ordered Si₂.₅Ge₀.₅C₂ in Imm2, (001)-plane biaxial strain: -0.75%
functional: DFT-LDA
DOS within ~0.2 eV of EF: 0.085 states/eV per atom

TiTa₂NbC₄ in P2/m
functional: GGA-PBEsol
DOS within ~0.2 eV of EF: 0.339 states/eV per atom

ZrWN₂ in R3̄m
functional: WC
DOS within ~0.2 eV of EF: 0.474 states/eV per atom
average Fermi velocity: 6.079 10⁵ m/s

alpha-Ga, +3.6% biaxial (100) strain at constant perpendicular cell length
functional: rSCAN
DOS within ~0.2 eV of EF: 0.214 states/eV per atom

TlInSSe in P4/mmm
functional: GGA-PBEsol
DOS within ~0.2 eV of EF: 0.479 states/eV per atom
average Fermi velocity: 7.510 10⁵ m/s

MgGe2SnO5 in P3m1
functional: LDA+U
remark: doubtful
DOS within ~0.2 eV of EF: 0.069 states/eV per atom

L12 Ni3Pt in Pm-3m, +2.25% biaxial strain in the (001) plane
functional: GGA-PBE
DOS within ~0.2 eV of EF: 1.662 states/eV per atom
average Fermi velocity: 2.483 10⁵ m/s
spin polarisation near the Fermi level: -68.64 %
maximum spin magnetic moment on a single atom: 0.739 Bohr magnetons
energy relative to the unstrained structure: 9.107 meV/atom
mean biaxial stress (tension positive): 5.044 GPa

L12 TaIr₃ in Pm3̄m, (001)-plane biaxial strain: +1.5%
functional: DFT-LDA
DOS within ~0.2 eV of EF: 0.394 states/eV per atom
average Fermi velocity: 5.875 10⁵ m/s

Cu in Fm3̄m
functional: DFT-LDA
DOS within ~0.2 eV of EF: 0.286 states/eV per atom
average Fermi velocity: 11.20 10⁵ m/s
Hill-averaged shear modulus GH: 64.07 GPa
Young's modulus E in the Hill approximation: 172.9 GPa
single-crystal elastic constant C11: 234.3 GPa
single-crystal elastic constant C12: 168.9 GPa
measured: shear modulus = 46 GPa (fcc), Young's modulus = 120 GPa (fcc), C11 = 170 GPa (single crystal, 300 K, ultrasonic pulse-echo), C12 = 124.9 GPa (fcc)

AuGaTe₂ in P3m1
functional: DFT-LDA
DOS within ~0.2 eV of EF: 0.341 states/eV per atom
average Fermi velocity: 3.567 10⁵ m/s

MgIn₃ in Pm3̄m
functional: GGA-PBEsol
DOS within ~0.2 eV of EF: 0.383 states/eV per atom
average Fermi velocity: 12.72 10⁵ m/s

PtNi₃In₄ in R3
functional: PW91
DOS within ~0.2 eV of EF: 0.440 states/eV per atom